Q: What does GGA-PBE give for trigonal Ta2TiCo9 (space group P-3m1) (under uniaxial strain of -1.2% in the [0001] direction)?
A: The volume is 11.7 Å³/atom.

Q: What does PET-OMAD-S+D3(BJ) (machine-learned potential) give for trigonal ordered Mg0.5Zn0.5Se (space group P3m1) (under biaxial strain of +0.8% in the (0001) plane)?
A: The energy difference ΔE with respect to the unstrained lattice is 0.885 meV per atom and the mean in-plane stress σ_∥ (positive = tensile) is 0.747 GPa.

Q: What does GGA-PBE give for pyrochlore AgTaO3 (space group Fd-3m)?
A: The heat of formation is -1.95 eV/atom.

Q: What does DFT-LDA give for an isolated sheet of HfS2 (uniaxial Δa/a_0 = +1%, with a the shortest lattice vector)?
A: The ionization energy is 6.61 eV.

Task: estimate the DFT-LDA result for Ti2CS2 (space group I4/mmm) (+0.5% biaxial strain in the (001) plane) (remark: doubtful).
Answer: electronic density of states near the Fermi level (within about 0.2 eV) 0.291 states/eV per atom

Q: What does PBE+D3(BJ) give for monoclinic VPt3Se8 (space group P2/m)?
A: The volume is 20.0 Å³/atom.

Q: What does GGA-PBEsol give for cubic NiCd4 (space group Im-3m)?
A: The min. optical phonon freq. at Γ (imag. as negative) is 15.54 cm^-1.

Task: estimate the r²SCAN result for tetragonal HfVN2 (space group P4/mmm) (under uniaxial strain of -3.6% in the [100] direction) (remark: not the ground state).
Answer: electronic density of states near the Fermi level (within about 0.2 eV) 0.363 states/eV per atom, mean Fermi speed 4.482 10⁵ m/s, spin polarization near the Fermi level 46.80 % and maximum spin magnetic moment on a single atom 1.867 μ_B

Task: estimate the DFT-LDA result for hexagonal CoCu (space group P-6m2) (under biaxial strain of +0.75% in the (10-10) plane).
Answer: electronic density of states near the Fermi level (within about 0.2 eV) 1.175 states/eV per atom, mean Fermi speed 2.781 10⁵ m/s, spin polarization near the Fermi level -64.70 %, maximum spin magnetic moment on a single atom 1.416 μ_B, energy difference ΔE with respect to the unstrained lattice 1.142 meV per atom and mean in-plane stress σ_∥ (positive = tensile) 2.448 GPa

Task: estimate the GGA-PBE result for a sheet of MoTe2 (+3% biaxial strain in its plane).
Answer: energy difference ΔE with respect to the unstrained lattice 22.17 meV per atom and mean in-plane 2D stress (positive = tensile) 2.981 N/m

Task: estimate the GGA-PBE result for spinel CdGa2O4 (space group Fd-3m).
Answer: volume 12.0 Å³/atom

Q: What does GGA-PBE give for cubic ZnCuRh4O8 (space group F-43m)?
A: The unit-cell parameter a is 8.617 angstrom, the density is 6.939 g/cc, the mean NN distance is 2.040 angstrom, the shortest Zn–neighbor distance in the first coordination shell is 2.019 angstrom and the maximum first-shell bond length around zinc is 2.019 angstrom.

In experiments on SiC (phase not stated), the formation enthalpy is -67 kJ/mol (298 K).
Q: What does r²SCAN+D4 give for 19H-SiC (space group P3m1) (remark: doubtful: it includes the strain energy of another functional's geometry)?
A: The heat of formation is -0.38 eV/atom.

Q: What does revPBE+D3(BJ) give for CuPt-ordered In0.5Ga0.5Sb?
A: The min. optical phonon freq. at Γ (imag. as negative) is 33.74 cm^-1.

Task: estimate the GGA-PBE result for trigonal Sn4C3Ge (space group P3m1) (remark: doubtful: it includes the strain energy of another functional's geometry).
Answer: heat of formation 0.75 eV/atom

As measured, SrO (Fm-3m) has a bulk modulus of 89.28 GPa (298 K, isothermal).
Task: estimate the GGA-PBE result for NaCl-type SrO.
Answer: B_0 85 GPa

Task: estimate the r²SCAN+rVV10 result for Sr3HfTi2O9 (space group P4/mmm) (+2.4% uniaxial strain along [001], other dimensions held).
Answer: calculated min. direct gap 2.462 eV

Task: estimate the LAK result for tetragonal HfZr2VN4 (space group P4mm).
Answer: magnetization M 0.30 μ_B/atom

Q: What does PET-MAD-S 1.6 (machine-learned potential) give for Cs2Rb2Cl3Br (space group P4mm) (+1.6% biaxial strain in the (100) plane)?
A: The volume is 34.9 Å³/atom.

Q: What does RPBE give for rock-salt NaBr (space group Fm-3m)?
A: The m_h* (harmonic average over directions) is 1.218 m_e.

Experimentally, unstrained AlCo (Pm-3m) has a Debye temperature of 630 K (calorimetric, adiabatic low-temperature calorimetry).
Q: What does optB86b-vdW give for AlCo (space group Pm-3m) (on the lattice of TiCo)?
A: The second-order elastic constant C44 is 96.35 GPa, the maximum spin magnetic moment on a single atom is 0.000 μ_B, the Poisson's ratio (Hill) is 0.212, the v_L (polycrystal) is 6.082 km/s, the S-wave velocity of the polycrystalline material is 3.677 km/s and the elastic Debye temperature θ_D is 516.4 K.

Task: estimate the rSCAN result for tetragonal ReMoO6 (space group P42_12) (remark: doubtful: it includes the strain energy of another functional's geometry).
Answer: heat of formation -1.88 eV/atom

Q: What does PET-OMAD-S (machine-learned potential) give for WReTe4 (space group P21/m) (remark: doubtful: it includes the strain energy of another functional's geometry)?
A: The heat of formation is -0.01 eV/atom.

In the lab, InN (F-43m) shows a = 4.98 Å (cubic, 300 K) and a density of 6.97 g/cm³ (cubic, X-ray).
Task: estimate the GGA-PBEsol result for cubic InN.
Answer: unit-cell parameter a 4.987 angstrom, density 6.901 g/cc and mean NN distance 2.159 angstrom